{"compound": "orthorhombic Sc2SbO", "space_group": "Pmmn", "method": "r2SCAN", "bulk modulus [GPa]": 103}
{"compound": "tetragonal TaSiAs", "space_group": "P4/nmm", "method": "r2SCAN", "volume [Å³/atom]": 16.1, "experimental value": "volume = 16.03 Å³/atom (diffraction)"}
{"compound": "Rb2Fe2TiMo6O24", "space_group": "P-1", "method": "r2SCAN+U", "theoretical least direct gap [eV]": 2.94}
{"compound": "zinc selenide (ZnSe)", "system": "(110) surface", "method": "r2SCAN+rVV10", "ionization energy [eV]": 5.95, "experimental value": "ionisation energy = 6.82 eV ((110) face)"}